First-principles data

compound; space group; system; method; volume [Å³ per atom]; measured
AlInO₃; #194; -; PET-OMat-S (machine-learned potential); 11.2; -
Mo₂W; #164; +2.4% uniaxial strain along [0001]; PET-OMAD-S (machine-learned potential); 15.6; -
γ-O₇Si₂Y₂; #14; -2.25% biaxial strain in the (001) plane; DFT-PBEsol; 12.5; unstrained O7Si2Y2 (C2/m): volume = 12.92 Å³/atom (280 K, diffraction)
cubic BaTiO3; Pm-3m; -; revTPSS; 13.0; volume = 12.86 Å³/atom (diffraction)